Simulation summary

Crystal; Symmetry; Theory; Result; expt.
AgAlSeS; P3m1; r²SCAN, averaged at 300 K; mean hole mass 1.45 mₑ; -
Ba3SnS4; R3m; r²SCAN+rVV10, averaged at 300 K; mean hole mass 0.44 mₑ; -
AgInS2; R-3m; r²SCAN+rVV10, averaged at 300 K; mean hole mass 0.49 mₑ; -
GaAlTeO6; P312; PBE, averaged at 300 K; mean hole mass 3.278 mₑ; -
r-BS; R-3m; r²SCAN+rVV10, averaged at 300 K; mean hole mass 0.60 mₑ; hole mass 0.93 m_e (in the basal plane, 295 K, micro-ARPES)
AgAuBr2; C2/m; r²SCAN, averaged at 300 K; mean hole mass 0.87 mₑ; -
AlOI; Pmmn; r²SCAN, averaged at 300 K; mean hole mass 0.63 mₑ; -
Lu2CBr2; R-3m; a calculation of effective masses (r²SCAN on HSE06+D3's structure, without spin-orbit coupling); "mean hole mass 1.49 mₑ; density-of-states mass of the electrons 2.19 mₑ; electron mass in the lightest direction in r2SCAN 0.34 mₑ; electron mass in the heaviest direction 11.19 mₑ; electrons' distance to the next band at their edge 3.61 eV; density-of-states mass of the holes 2.88 mₑ"; -
Ag2BrCl; P4mm; r²SCAN, averaged at 300 K; mean hole mass 1.56 mₑ; -
CaZn2AsP; Pnma; r²SCAN, averaged at 300 K; mean hole mass 0.40 mₑ; -
BiS2; C2/m; r²SCAN+D4, averaged at 300 K; mean hole mass 0.404 mₑ; -
MoBTe3; P-3m1; r²SCAN+D4, averaged at 300 K; mean hole mass 1.45 mₑ; -
PON; I212121; a calculation of effective masses (r²SCAN on HSE06's structure, without spin-orbit coupling); "mean hole mass 2.34 mₑ; density-of-states mass of the electrons 0.87 mₑ; electron mass in the lightest direction 0.69 mₑ; electron mass in the heaviest direction 0.88 mₑ; electrons' distance to the next band at their edge 0.18 eV; density-of-states mass of the holes in r2SCAN 2.34 mₑ"; -
BaAg2GeS4; I-42m; r²SCAN+rVV10, averaged at 300 K; mean hole mass 0.56 mₑ; -
ZnSiSbAs; Cc; r²SCAN+rVV10, averaged at 300 K; mean hole mass 0.26 mₑ; -
Sr2Ge; Fm-3m; r²SCAN+rVV10, averaged at 300 K; mean hole mass 1.52 mₑ; -